First-principles data

Within r2SCAN, KNbMoO6 (Cc) is found to have a ρ$_{calc}$ of 3.70 g cm⁻³, a formation energy ΔE$_{cp}$ relative to the most competing phases of 10 meV/atom and a cohesive energy per atom of 5.82 eV atom⁻¹.
Within r2SCAN+rVV10, for the best-conducting or the mean polarisation, tetragonal AcMgBiAs (I4/mmm, #139) (remark: above a zero of ε1 at 2.16 eV that is too damped to count) is found to have a lowest plasmon resonance energy (max-conductivity or avg. polarization) of 12.64 eV.
Within r2SCAN, orthorhombic Li$_{4}$RuGe (Immm, #71) is found to have a formation energy of -0.1 eV atom⁻¹.
orthorhombic HgSi$_{2}$O$_{4}$ (Imma, #74) was studied in PBE, averaged at 300 K, where its average hole effective mass equals 1.80 mₑ.
ScAlSi (Cmcm) was studied in r2SCAN, where its formation energy equals -0.6 eV atom⁻¹.
Within r2SCAN, tetragonal NaAlH$_{4}$ (I4$_{1}$/a, #88) is found to have a frequency of the most intense Raman mode in the 1500–3000 cm⁻¹ range of 1810 cm-1, a Raman scattering efficiency of the strongest peak in the 1500–3000 cm⁻¹ range of 688.6 10⁻⁹ per cm and steradian, a differential Raman cross-section per unit volume summed over all non-LO lines between 1500 and 3000 cm⁻¹ of 875.7 10⁻⁹ per cm and steradian and an area of the dominant Raman band in the 1500–3000 cm⁻¹ window normalised to the whole-spectrum area of 54 %.
Within r2SCAN, tetragonal LaTh$_{2}$ (I4/mmm, #139) is found to have a volume of 33 A^3/atom.
Within r2SCAN+rVV10, hexagonal KLiAl$_{2}$Sb$_{2}$ (P$\bar{6}$m2, #187) is found to have a total magnetic moment per atom of 0.0 Bohr magnetons per atom.
Within HSE06, orthorhombic GeSO$_{4}$ (Pnma, #62) is found to have a theoretical band gap of 5.7 eV.
Within r2SCAN, LaSBr (P21/c) is found to have a ρ$_{calc}$ of 4.61 g cm⁻³, a formation energy ΔE$_{cp}$ relative to the most competing phases of -15 meV/atom and a cohesive energy per atom of 5.19 eV atom⁻¹. As measured, LaSBr (CeSI type, orthorhombic, Pbca) has a density of 4.72 g/cm³ (X-ray density).
BaMoOsP2 (I-4m2) was studied in r2SCAN, where its ρ$_{calc}$ equals 7.80 g cm⁻³, its cohesive energy per atom equals 5.24 eV atom⁻¹ and its density of states at the Fermi energy equals 0.713 per eV per atom.
Within r2SCAN, of the electrons alone, at long wavelengths, monoclinic LaP$_{3}$O$_{9}$ (P2$_{1}$/c, #14) is found to have a n of 1.632 and a birefringence Δn of 0.054. In the lab, LaP3O9 (amorphous) shows a refractive index of 1.6 (at 546.1 nm).
Within PBEsol, rhombohedral LaY$_{2}$Co$_{2}$ (R$\bar{3}$m, #166) is found to have a formation energy of -0.1 eV atom⁻¹.
Li2Ca3Hf8N12 (R-3m) was studied in r2SCAN+rVV10, where its total magnetic moment per atom equals 0.0 Bohr magnetons per atom.
Within optB86b-vdW, SnO (P213) is found to have a volume of 18 A^3/atom. When SnO (P4/nmm) is measured, the volume is 18.13 Å³/atom (296 K, diffraction).
Within r2SCAN, orthorhombic LaZr$_{2}$Si$_{2}$ (Cmmm, #65) is found to have a ρ$_{calc}$ of 5.60 g cm⁻³, a formation energy ΔE$_{cp}$ relative to the most competing phases of 250 meV/atom, a cohesive energy per atom of 5.54 eV atom⁻¹ and a density of states at the Fermi energy of 0.83 per eV per atom.
Within HSE06 with spin-orbit coupling, cubic Sc$_{4}$Ge$_{3}$ (I$\bar{4}$3d, #220) is found to have a HSE06+SOC band gap of 0.00 eV.
Within HSE06, orthorhombic Na$_{2}$HfSe$_{3}$ (Fddd, #70) is found to have a theoretical band gap of 2.4 eV.
Within r2SCAN, cubic perovskite LiBaF$_{3}$ is found to have a ρ$_{calc}$ of 5.29 g cm⁻³, a formation energy ΔE$_{cp}$ relative to the most competing phases of -18 meV/atom and a cohesive energy per atom of 5.05 eV atom⁻¹. Measurements on it find a density of 5.237 g/cm³ (cubic, 293 K, X-ray density).
triclinic ReSeS (P$\bar{1}$, #2) (start: r²SCAN) was studied in GW (G₀W₀@r2SCAN), where its theoretical band gap equals 1.6 eV. Experimentally, ReSeS (alloy, P-1) has an optical gap of 1.39 eV (exciton peak in optical absorption).
monoclinic In$_{2}$HSe$_{3}$Cl (Cm, #8) was studied in r2SCAN+rVV10, where its volume equals 27 A^3/atom.
Within PBEsol, monoclinic LiIr(SO$_{4}$)$_{2}$ (C2/m, #12) is found to have a formation energy of -1.3 eV atom⁻¹.
Within r2SCAN+rVV10, rhombohedral Hg$_{3}$O$_{2}$(SO$_{4}$) (R3m, #160) is found to have a volume of 15 A^3/atom. As measured, Hg3O2(SO4) (P31) has a volume of 14.37 Å³/atom (diffraction).
Within optB86b-vdW, BeP2N4 (R-3) is found to have a total magnetic moment per atom of 0.0 Bohr magnetons per atom.